Calculated properties

Crystal; Symmetry; System; Functional; Result; lab value
Nd-Ni-Sn compound NdNiSn; #62; -; r2SCAN; volume 21.7 Å³ per atom; volume = 21.29 Å³/atom (diffraction)
NaAlP₂S₆; #43; -; r2SCAN+rVV10; calculated band gap 3.02 eV; -
Cu₁₀Hg₃Zn₂Sn₅S₂₀; #5; interstitial C; the study of a defect (r2SCAN, against HSE06's band edges); "defect's formation energy in mid-gap, under the growth that favours it 3.62 eV; interstitial's formation energy in mid-gap, from its element 3.62 eV"; -
Cu-Sn compound Cu₅Sn₇; #107; -; r2SCAN; volume 20.3 Å³ per atom; -